Compound	Symmetry	measured	Method	Result
α-lithium metaborate	-	optical gap = 7.56 eV (vacuum-UV transmission cutoff)	DD-r²SCANH	calculated E_gap 9.90 eV
intermetallic LiSr3Rh	P6_3/mmc	-	r²SCAN+rVV10	E_f -0.09 eV per atom